When BeZnSi2P4 (I-4) is calculated with AFQMC on cohesion (against r2SCAN), the change in cohesive energy on going from DFT to auxiliary-field QMC is 0.04 eV per atom.

We ran r²SCAN on fluorite-type AuGa<sub>2</sub> and found that its relative total energy ΔE of the rutile structure is 172 meV atom⁻¹.

We ran r²SCAN on tetragonal Sc<sub>3</sub>S<sub>4</sub> (I4/mmm, #139) and found that its ΔH<sub>f</sub> is -2.17 eV per atom.

We ran r²SCAN on alpha-Li<sub>3</sub>BO<sub>3</sub> and found that its volume per atom is 8.6 Å³/atom. In experiments on it, the volume is 8.74 Å³/atom (diffraction).